Calculated properties

We ran r2SCAN meta-GGA on Co9AgCu2 (space group P-1) (-0.5% biaxial strain in the (001) plane) and found that its total magnetic moment per atom is 1.4 μB/atom.
We ran r2SCAN meta-GGA on KCuSe (space group P63/mmc) and found that its volume is 24 Å3/atom. When it is measured, the volume is 24.06 Å³/atom (diffraction).
We ran PET-OMat-S+D3(BJ) (machine-learned potential) on Sc4C3 (space group I-43d) and found that its volume is 13 Å3/atom.
When FeTe (space group P63/mmc) is calculated with rSCAN, the ΔEf is 0.1 eV atom⁻¹.
We ran r2SCAN meta-GGA on ZnSiP2 (space group Pna21) (-1.5% uniaxial strain along [100]) and found that its median of the optical transition energies is 4.849 eV, its strain-induced change in total energy is 2.100 meV/atom and its uniaxial tensile stress (negative in compression) is -2.385 GPa.
When La3Sb2Te (space group P-3m1) is calculated with HSE06 hybrid DFT, the ΔEf is -1.7 eV atom⁻¹.
When C8H10N2O6 (space group P1) (+1.2% uniaxial strain along [100]) is calculated with PET-MAD-S 1.6+D3(BJ) (machine-learned potential), the strain-induced change in total energy is 0.061 meV/atom and the uniaxial tensile stress (negative in compression) is 0.182 GPa.
We ran DFT (PBEsol) on KZnN3O6 (space group R3) (on the lattice of KCdN3O6) and found that its Poisson's ratio νH in the Hill approximation is 0.248, its longitudinal acoustic velocity (polycrystalline average) is 3.161 km/s, its isotropic aggregate VS is 1.830 km/s and its θD from the mean sound velocity is 252.6 K.
We ran DFT (PBEsol) on MnH2 (space group I4/mmm) (at 5 GPa) (remark: not the ground state) and found that its ΔV/V is -3.558 %.
When AgCu2Al (space group Pm) (+1.2% uniaxial strain along [010]) is calculated with PET-OMAD-S (machine-learned potential), the volume is 14 Å3/atom.
We ran HSE06 hybrid DFT on Pb3CdSeTe3 (space group Cm) (at 6 GPa) and found that its longest Cd bond length in the first coordination shell is 3.081 Å and its ΔV/V is -11.34 %.
We ran r2SCAN meta-GGA on Fe5CoPd2Ni2 (space group P4/mmm) (-2% biaxial strain in the (001) plane) (remark: doubtful) and found that its strain-induced change in total energy is 5.294 meV/atom.
We ran optB86b-vdW on USb (space group Fm-3m) and found that its total magnetic moment per atom is 1.3 μB/atom.
When La2ZrScGa4 (space group P4/mmm) is calculated with DFT (PBEsol), the volume is 22 Å3/atom.
When Cu4CdHgCl8 (space group Amm2) is calculated with DFT-LDA, the computed band-gap energy is 0.3 eV.
When Sr2InBi5 (space group I4/mmm) (started as I4/mmm) is calculated with PET-MAD-S 1.6 (machine-learned potential), the ΔEf is -0.5 eV atom⁻¹.
We ran MGGAC on Sn3SSe5 (space group Cm) (remark: doubtful) and found that its CBM effective mass is 0.38 m0.
We ran r²SCAN+SOC on Sr2Pd3AuBi4 (space group P-4m2) (remark: doubtful: it includes the strain energy of another functional's geometry) and found that its ΔEf is -0.5 eV atom⁻¹.
We ran r2SCAN meta-GGA on Ca4SbAsBr2 (space group I-4m2) and found that its density is 3.573 g cm⁻³, its average distance from each atom to its closest neighbor is 2.983 Å, its lattice parameter a is 6.078 Å, its cell parameter along the c axis is 13.00 Å and its mean distance d_avg of the 6 nearest atoms from the Ca site is 3.119 Å.
When Fr3CuAg2As2 (space group C2/m) is calculated with r²SCAN+D4+SOC, the computed direct band gap is 1.564 eV.
When MnBPb (space group P21/m) (spins up-down-up-down) is calculated with DFT (PBEsol), the density of states N(E) averaged over approximately EF ± 0.4 eV is 0.637 states/eV per atom, the largest local magnetic moment (spin contribution) is 2.272 Bohr magnetons and the E − E(FM start) is -60.44 meV per Mn atom.
We ran MACE-MPA-0+D3(BJ) (machine-learned potential) on CsMg4SbBi2 (space group P4/mmm) and found that its C44 is 14.91 GPa, its Poisson's ratio νH in the Hill approximation is 0.272, its longitudinal acoustic velocity (polycrystalline average) is 3.042 km/s, its isotropic aggregate VS is 1.701 km/s and its θD from the mean sound velocity is 178.0 K.
When MnGa4 (space group Im-3m) (+4.5% shear strain between [110] and [001]) is calculated with HISS (remark: not the ground state), the total magnetic moment per atom is 0.5 μB/atom.
We ran rSCAN on NaAlSiO4 (space group I-4) and found that its ΔEf is -3.0 eV atom⁻¹. When Na2Al2Si2O8 (phase not stated) is measured, the formation enthalpy is -4163.5 kJ/mol (298 K).
When Mg2Ga2S5 (space group P-3m1) is calculated with HSE06+D3, the volume is 20 Å3/atom.
We ran r2SCAN meta-GGA on Pd7Tl (space group Fm-3m) and found that its density of states N(E) averaged over approximately EF ± 0.2 eV is 1.349 states/eV per atom.
When M'-YTaO4 is calculated with r2SCAN meta-GGA, the computed direct band gap is 4.926 eV. Measurements on YTaO4 (C2/c) find an optical gap of 5.0 eV (single crystal, absorption edge from Tauc plots of polarized transmittance).
We ran DFT-LDA on Pd2Si (space group P-62m) (-3% biaxial strain in the (11-20) plane, other dimensions held) and found that its density of states N(E) averaged over approximately EF ± 0.2 eV is 0.193 states/eV per atom.
When Mn2Mg5Ga (space group Pbam) is calculated with DFT (PBEsol) (remark: without LO-TO splitting), the top zone-centre optical mode is 323 cm^-1.
When FrMnBi (space group P4/nmm) (on the lattice of FrMnSb) is calculated with DFT (PBEsol), the average distance from each atom to its closest neighbor is 3.088 Å and the mean distance d_avg of the 4 nearest atoms from the Bi site is 2.781 Å.
We ran TASK on IrAuS4 (space group P2/m) (+0.75% biaxial strain in the (001) plane) (remark: doubtful) and found that its harmonic average of the effective mass of holes over crystal directions is 0.638 m0.
We ran r2SCAN meta-GGA on Y2ZnSnO6 (space group C2/m) (at 2.5 GPa) and found that its volume is 12 Å3/atom.